Simulation summary

| formula | symmetry | case | method | remark | result | experiment |
|---|---|---|---|---|---|---|
| PbCd4S5 | C2/m | (010) surface, 7.8 Å film | LAK | - | ionization energy 5.28 eV | - |
| HfSnS2Se2 | Pm | - | DFT-LDA | doubtful | shear modulus (Hill average) 16.87 GPa; Young's modulus (Hill average) 43.67 GPa; Poisson's ratio (Hill average) 0.294 | - |
| IrO2 | P42/mnm | (001) facet, film 6.3 angstroms in thickness | DFT (PBEsol) | - | surface energy 2.59 J/m2 | - |
| ordered PbSe0.75Te0.25 | R-3m | - | DFT (PBEsol) | - | calculated widest gap near the Fermi level 0.301 eV; calculated gap between filled and empty levels 0.301 eV | - |
| hexagonal-diamond Ge | P63/mmc | (10-10) facet, 6.9 Å slab, dangling bonds saturated with H | DFT (PBEsol) | - | electron affinity 3.56 eV | - |
| zinc-blende InSb | F-43m | - | DFT (r2SCAN) | - | volume 35.2 Å³/atom | volume 34.12 Å³/atom (diffraction) |
| galena (PbS) | Fm-3m | - | PET-OMat-S (machine-learned potential) | - | volume 27.0 Å³/atom | volume 25.86 Å³/atom (120 K, diffraction) |
| Sn3STe2 | P-3m1 | (10-10) facet, film 11.2 angstroms in thickness | MACE-MPA-0 (machine-learned potential) | - | surface energy 0.23 J/m2 | - |
| ordered In0.5Al0.5BSb2 | Cm | - | DFT (PBEsol) | - | shortest distance between two atoms 2.269 Å | - |
| KNiPS4 | P42/mnm | neutral potassium vacancy defect, supercell size: 28 atoms | DFT (r2SCAN) | - | mean outward shift of the defect site's first shell of neighbours -0.002 Å; largest shift of a host atom 0.031 Å | - |
| ordered W0.5Mo0.5S1.5Se0.5 | P3m1 | neutral molybdenum-on-tungsten antisite, supercell size: 24 atoms | PBE+D3(BJ) | - | mean outward shift of the defect site's first shell of neighbours -0.001 Å; largest shift of a host atom 0.006 Å | - |
| O'3-NaNiO2 | - | - | DFT (PBEsol) | - | spin polarisation near the Fermi level 67.59 %; largest spin moment on one atom 0.696 μB | ordered moment 1 μB (monoclinic Jahn-Teller distorted layered structure, powder, for Ni, neutron diffraction) |
| rock-salt LiCl | Fm-3m | (110) surface, 3.6 Å film | RPBE | - | calculated band gap 5.42 eV | bulk LiCl (NaCl structure, Fm-3m): band gap 9.4 eV |
| C | R-3m | sheet, 2 layers | rVV10 | - | work function 4.31 eV | C (graphene monolayer, P63/mmc): work function 4.63 eV (monolayer, ultraviolet photoelectron spectroscopy) |
| YZnAsO | P4/nmm | (100) facet, film 4.0 angstroms in thickness | DFT (PBE) | - | calculated smallest direct gap 1.019 eV | bulk YZnAsO (P4/nmm): band gap 1.9 eV (optical) |
| cubic Mn3Ga | Fm-3m | (110) facet, film 4.0 angstroms in thickness | DFT (PBEsol) | not the ground state; doubtful | work function 4.84 eV | - |